DFT results

Compound; Space group; Case; Functional; Result; experimental value
Ni3Fe intermetallic; R-3m, No. 166; (11-20)-plane biaxial strain: +1%; DFT (PBEsol); net spin moment 1.08 μB per atom; unstrained Ni3Fe (Pm-3m): saturation moment per atom = 1.183 μB (magnetic induction)
quartz (SiO2); P3221, No. 154; -; DFT (PBE); E_f -2.77 eV/atom; formation enthalpy = -910.9 kJ/mol (low quartz (α-quartz), 298 K)
HfZr2MoC2N2; Cm, No. 8; (001)-plane biaxial strain: +2.25%; DFT (PBEsol); "D(E) averaged from about 0.2 eV below to about 0.2 eV above E_F 0.510 states/eV per atom; ΔE vs. the undeformed cell 13.41 meV per atom; mean biaxial stress (tension positive) 7.889 GPa"; -
Pb2SSe; C2/m, No. 12; -; PET-OMat-S (machine-learned potential); atomic volume 28.5 Å³ per atom; -
magnesium zinc oxide Mg5ZnO6; P-6m2, No. 187; -; rigid-ion Morse (force field); atomic volume 11.2 Å³ per atom; -
La2Bi intermetallic; I4/mmm, No. 139; (001)-plane biaxial strain: +0.75%; DFT (PBEsol); atomic volume 33.0 Å³ per atom; -
BiMnO2F2; C2/c, No. 15; -; PBE+U; atomic volume 14.4 Å³ per atom; -
Sc2GaAlO6; P-6m2; -2.4% biaxial strain in the (0001) plane; DFT (PBEsol); computed minimum direct band gap 3.394 eV; -
half-Heusler MnPtSn; F-43m, No. 216; (111)-plane biaxial strain: -1%; DFT (PBEsol); "D(E) averaged from about 0.2 eV below to about 0.2 eV above E_F 0.609 states/eV per atom; average band velocity magnitude at E_F 5.059 10⁵ m/s; spin polarization near the Fermi level -18.68 %; highest spin magnetic moment among all atomic sites 3.585 μB; ΔE vs. the undeformed cell 1.625 meV per atom; mean biaxial stress (tension positive) -1.394 GPa"; unstrained MnPtSn (cubic half-Heusler, F-43m): ordered moment = 3.52 μB (for Mn, 2 K, powder neutron diffraction)
barium titanium oxide BaTi2O5; C2, No. 5; -; DFT (PBE); E_f -3.10 eV/atom; -
Li; Fm-3m, No. 225; -; r2SCAN meta-GGA; "D(E) averaged from about 0.2 eV below to about 0.2 eV above E_F 0.458 states/eV per atom; average band velocity magnitude at E_F 8.784 10⁵ m/s; Voigt–Reuss–Hill shear modulus 5.24 GPa; Hill Young's modulus E_H 13.87 GPa; elastic stiffness constant C11 15.27 GPa; elastic stiffness constant C12 11.86 GPa"; Li (Im-3m): shear modulus = 2.83 GPa (acoustic pulse-echo), Young's modulus = 11.47 GPa
lithium gold nitride Li7Au2N3; R-3m, No. 166; -; DFT (PBE); atomic volume 11.8 Å³ per atom; -